Computed values

GGA-PBE predicts that hexagonal InBi (P63/mmc) has a calculated density of 8.406 g/cm^3, a mean nearest-neighbor separation of 3.178 Å, a cell parameter a of 4.384 Å, a c-axis lattice parameter of 7.687 Å and a shortest distance between bismuth and a neighbouring atom of 3.178 Å.
Measurements on La2O3 (P-3m1) find a density of 6.51 g/cm³ (hexagonal, X-ray) and a = 3.93, c = 6.12 Å (powder X-ray diffraction). r²SCAN gives hexagonal La2O3 (P-3m1) a calculated density of 6.606 g/cm^3, a mean nearest-neighbor separation of 2.435 Å, a cell parameter a of 3.931 Å, a c-axis lattice parameter of 6.120 Å and an avg. NN distance at the La site (7 neighbors) of 2.530 Å.
GGA-PBEsol gives cubic MnCoSi (F-43m) a calculated density of 6.161 g/cm^3, a mean nearest-neighbor separation of 2.316 Å, a cell parameter a of 5.349 Å and an avg. NN distance at the Si site (8 neighbors) of 2.316 Å.
When TiO2 (tetragonal) is measured, the density is 4.27 g/cm³. GGA-PBEsol predicts that trigonal TiO2 (P3221) has a calculated density of 2.244 g/cm^3, a mean nearest-neighbor separation of 1.808 Å, a cell parameter a of 5.713 Å, a c-axis lattice parameter of 6.274 Å and an avg. NN distance at the Ti site (4 neighbors) of 1.808 Å.
GGA-PBEsol predicts that monoclinic SrC2N2O2 (C2/c) has a calculated density of 2.846 g/cm^3, a mean nearest-neighbor separation of 1.401 Å, a cell parameter a of 8.379 Å, a unit-cell edge length b of 5.957 Å, a c-axis lattice parameter of 8.027 Å and a cell angle beta (conventional cell) of 90.87 deg.
GGA-PBEsol gives tetragonal Co2GeSi2 (I4/mmm) a calculated density of 6.030 g/cm^3, a mean nearest-neighbor separation of 2.374 Å, a cell parameter a of 3.818 Å, a c-axis lattice parameter of 9.318 Å and an avg. NN distance at the Co site (4 neighbors) of 2.232 Å.
GGA-PBEsol gives Ga4As3P (Pmm2) a calculated density of 5.044 g/cm^3, a mean nearest-neighbor separation of 2.405 Å, a cell parameter a of 3.963 Å, a unit-cell edge length b of 7.927 Å, a c-axis lattice parameter of 5.603 Å and an avg. NN distance at the P site (4 neighbors) of 2.375 Å.
GGA-PBEsol predicts that trigonal BaCdSnH2 (P3m1) has a calculated density of 6.223 g/cm^3, a mean nearest-neighbor separation of 2.058 Å, a cell parameter a of 4.846 Å, a c-axis lattice parameter of 4.861 Å and an avg. NN distance at the Ba site (6 neighbors) of 2.825 Å.
GGA-PBEsol predicts that orthorhombic WHfO4 (Pnc2) has a calculated density of 10.15 g/cm^3, a mean nearest-neighbor separation of 2.002 Å, a cell parameter a of 5.104 Å, a unit-cell edge length b of 4.729 Å, a c-axis lattice parameter of 5.781 Å and an avg. NN distance at the Hf site (6 neighbors) of 2.093 Å.
Experimentally, TaO2 (phase not stated) at ambient pressure has a density of 10 g/cm³ (tetragonal). GGA-PBEsol predicts that TaO2 (Fm-3m) (at 6 GPa) has a calculated density of 11.86 g/cm^3, a mean nearest-neighbor separation of 2.131 Å and a shortest distance between tantalum and a neighbouring atom of 2.131 Å.
In the lab, AlCu (body-centered orthorhombic) shows a density of 5.13 g/cm³. GGA-PBEsol predicts that AlCu (P4/mmm) has a calculated density of 5.535 g/cm^3, a mean nearest-neighbor separation of 2.552 Å, a cell parameter a of 2.810 Å, a c-axis lattice parameter of 10.32 Å and an avg. NN distance at the Al site (12 neighbors) of 2.787 Å.
GGA-PBE gives orthorhombic MgTiCl3 (Cmcm) a calculated density of 2.709 g/cm^3, a mean nearest-neighbor separation of 2.491 Å, a cell parameter a of 4.783 Å, a unit-cell edge length b of 12.79 Å, a c-axis lattice parameter of 7.153 Å and an avg. NN distance at the Ti site (7 neighbors) of 2.892 Å.
GGA-PBEsol predicts that tetragonal CSn3 (P-4m2) has a calculated density of 6.457 g/cm^3, a mean nearest-neighbor separation of 2.439 Å, a cell parameter a of 3.374 Å, a c-axis lattice parameter of 8.317 Å and an average distance from the Sn site to the atoms in its nearest-neighbour shell of 2.719 Å.
GGA-PBEsol predicts that ZnGeN2 (P21/c) has a calculated density of 5.773 g/cm^3, a mean nearest-neighbor separation of 1.890 Å, a cell parameter a of 5.478 Å, a unit-cell edge length b of 6.374 Å, a c-axis lattice parameter of 5.471 Å and a cell angle beta (conventional cell) of 91.17 deg.
GGA-PBEsol gives monoclinic Li4NiPdAs4 (C2/m) a calculated density of 4.799 g/cm^3, a mean nearest-neighbor separation of 2.516 Å, a cell parameter a of 12.58 Å, a unit-cell edge length b of 5.364 Å, a c-axis lattice parameter of 5.051 Å and a cell angle beta (conventional cell) of 91.03 deg.
r²SCAN predicts that ZrTiMo2Si8 (Pm) has a calculated density of 5.181 g/cm^3, a mean nearest-neighbor separation of 2.495 Å, a cell parameter a of 7.090 Å, a unit-cell edge length b of 3.536 Å, a c-axis lattice parameter of 7.308 Å and a cell angle beta (conventional cell) of 103.6 deg.
GGA-PBE predicts that orthorhombic Al3GaP2As2 (Fmm2) has a calculated density of 3.390 g/cm^3, a mean nearest-neighbor separation of 2.418 Å, a cell parameter a of 7.946 Å, a unit-cell edge length b of 7.948 Å, a c-axis lattice parameter of 11.25 Å and an avg. NN distance at the Ga site (4 neighbors) of 2.442 Å.
In experiments on SiO2 (P42/mnm), the density is 4.285 g/cm³ (stishovite, 296 K, X-ray diffraction) and a = 4.177, c = 2.665 Å (rutile, 300 K). GGA-PBEsol predicts that rutile-type SiO2 has a calculated density of 4.233 g/cm^3, a mean nearest-neighbor separation of 1.766 Å, a cell parameter a of 4.195 Å, a c-axis lattice parameter of 2.679 Å and an avg. NN distance at the Si site (6 neighbors) of 1.782 Å.
GGA-PBEsol gives monoclinic VCo2PtSi2 (P21/m) a calculated density of 9.717 g/cm^3, a mean nearest-neighbor separation of 2.324 Å, a cell parameter a of 5.668 Å, a unit-cell edge length b of 3.646 Å, a c-axis lattice parameter of 6.947 Å and a cell angle beta (conventional cell) of 90.91 deg.
In experiments on YScO3 (perovskite, Pnma), the density is 4.931 g/cm³ (from unit-cell volume). GGA-PBE gives cubic YScO3 (Pm-3m) a calculated density of 4.680 g/cm^3, a mean nearest-neighbor separation of 2.172 Å, a cell parameter a of 4.011 Å and an avg. NN distance at the Sc site (6 neighbors) of 2.005 Å.
GGA-PBE predicts that tetragonal FePt2 (I4/mmm) has a calculated density of 16.98 g/cm^3, a mean nearest-neighbor separation of 2.662 Å, a cell parameter a of 2.749 Å, a c-axis lattice parameter of 11.54 Å and an avg. NN distance at the Pt site (12 neighbors) of 2.766 Å.
When CdGeP2 (chalcopyrite, I-42d) is measured, the density is 4.48 g/cm³. PBE+D3(BJ) gives CdGeP2 (R3m) a calculated density of 4.497 g/cm^3, a mean nearest-neighbor separation of 2.362 Å, a cell parameter a of 4.008 Å, a c-axis lattice parameter of 19.67 Å and an avg. NN distance at the Cd site (3 neighbors) of 2.463 Å.
GGA-PBE predicts that trigonal YGaAl4N6 (P3m1) has a calculated density of 4.057 g/cm^3, a mean nearest-neighbor separation of 1.937 Å, a cell parameter a of 3.233 Å, a c-axis lattice parameter of 15.85 Å and an avg. NN distance at the Y site (4 neighbors) of 2.179 Å.
r²SCAN predicts that TiGa3 (Pm-3m) has a calculated density of 6.923 g/cm^3, a mean nearest-neighbor separation of 2.793 Å, a cell parameter a of 3.951 Å and an avg. NN distance at the Ti site (12 neighbors) of 2.793 Å.